Calculated properties

Formula & Space group & Case & expt. & Functional & Remark & Result \\
\hline
Co6TiTa & P-6m2 & - & - & r2SCAN & without LO-TO splitting & top zone-centre optical mode 311 cm^-1 \\
HgY & Pm-3m & on the lattice of YZn & - & LDA & - & calculated E_g 0.00 eV \\
VHf2CN2 & P3m1 & - & - & r2SCAN & - & volume per atom 10.9 Å^3/atom \\
In2SnNi3 & P-6m2 & - & - & MACE-MPA-0 (machine-learned potential) & - & E_form -0.21 eV/atom \\
ordered AlP0.5As0.5 & P-4m2 & - & - & PBEsol & - & conduction-band effective mass 0.29 m_e \\
CdCl2 & R-3m & +0.8% uniaxial strain along [11-20] & unstrained CdCl2 (R-3m): band gap = 6.4 eV (single crystal, near-normal-incidence reflectance) & PBE+D3(BJ) & - & calculated smallest valence-to-conduction band gap at the same k-point 3.588 eV \\
InP & - & -2% biaxial strain in the (110) plane & - & GFN1-xTB (tight binding) & - & energy relative to the unstrained structure 7.465 meV atom⁻¹; mean in-plane normal stress in the tension-positive convention -2.255 GPa \\
AgLi & P4/mmm & 3 + 3 superlattice & AgLi (Pm-3m): volume = 15.90 Å³/atom (diffraction) & r2SCAN & - & volume per atom 17.3 Å^3/atom \\
WVSi4 & P4/mmm & - & - & PBE & - & volume per atom 13.3 Å^3/atom \\
diamond (C) & - & +0.8% biaxial strain in the (001) plane & - & PBEsol & - & energy relative to the unstrained structure 2.488 meV atom⁻¹; mean in-plane normal stress in the tension-positive convention 9.108 GPa \\
ordered In0.5Ga0.5N & P3m1 & -1% biaxial strain in the (0001) plane & - & PET-MAD-S 1.6+D3(BJ) (machine-learned potential) & - & energy relative to the unstrained structure 2.707 meV atom⁻¹; mean in-plane normal stress in the tension-positive convention -3.313 GPa \\
CdTe & Cmc2_1 & - & CdTe (F-43m): shear modulus = 14.2 GPa, Young's modulus = 35.9 GPa (ceramic, 298 K, hot pressed); CdTe (cubic, F-43m): Debye temperature = 160 K; CdTe (zincblende, F-43m): Poisson's ratio = 0.41, longitudinal speed of sound = 3.4 km/s (300 K), transverse speed of sound = 1.7 km/s (300 K) & PET-OMAD-S (machine-learned potential) & - & modulus of rigidity (Hill average) 13.02 GPa; Young's modulus (Voigt–Reuss–Hill average) 35.27 GPa; Poisson's ratio (Voigt–Reuss–Hill average) 0.355; longitudinal wave speed c_L in a polycrystal 3.152 km s⁻¹; transverse acoustic velocity v_T in polycrystalline form 1.496 km s⁻¹; Θ_D (elastic) 154.3 K \\
RhAgO2 & R-3m & - & - & MACE-MPA-0 (machine-learned potential) & - & E_form -0.53 eV/atom \\
ReP2 & P6_3/mmc & - & - & PBE & - & volume per atom 15.9 Å^3/atom \\
CsCl-type RuHf & - & - & volume = 16.77 Å³/atom (diffraction) & PBEsol+SOC & - & volume per atom 16.4 Å^3/atom \\
Ir & - & - & volume = 14.15 Å³/atom (diffraction) & PBE & - & volume per atom 14.5 Å^3/atom \\